How well do first-principles methods describe monoclinic Y2MoO6?

Volume. Calculations give 12.75 Å³/atom with r2SCAN, 12.72 Å³/atom with HSE06, 12.74 Å³/atom with r2SCAN+U, 12.59 Å³/atom with r2SCAN+U+rVV10 and 12.56 Å³/atom with r2SCAN0. Measurements give 12.70 Å³/atom (diffraction).